compound  symmetry  case  functional  volume [Å³ per atom]  experiment
NbP  P6̄m2, #187  +0.75% biaxial strain in the (0001) plane  GGA-PBE  16.3  -
Ba₂CuO₆Tl₂  I4/mmm, #139  -  LDA  15.1  Ba2CuO6Tl2 (Cmce): volume 15.87 Å³/atom (diffraction)
AuTe₂Tl  I4̄m2, #119  -  MACE-MPA-0 (machine-learned potential)  30.7  -
B2 AuZn  Pm-3m  -  revPBE  16.6  volume 15.48 Å³/atom (diffraction)
Al₂CNZr₄  P3̄m1, #164  -1.2% biaxial strain in the (0001) plane  PET-OMAD-S (machine-learned potential)  16.2  -
InSbSe₂Te  R3m, #160  +1% biaxial strain in the (0001) plane  MACE-MPA-0+D3(BJ) (machine-learned potential)  27.6  -
Ni₂Pt  P2/m, #10  +1.5% biaxial strain in the (001) plane  GGA-PBEsol  12.3  -
Tl3VSe4  I-43m  -  GGA-PBE  30.9  -
LuSc6AlN8  Pmm2  -  MACE-MPA-0 (machine-learned potential)  11.4  -
zinc-blende SiGe  F-43m  -  LAK  22.2  -
N₃NbTa₂  P6̄2m, #189  +1% uniaxial strain along [0001]  SevenNet-l3i5 (machine-learned potential)  11.8  -
ordered Sn₀.₅Ge₀.₅  Pmma, #51  -  PET-OMAD-S (machine-learned potential)  28.6  -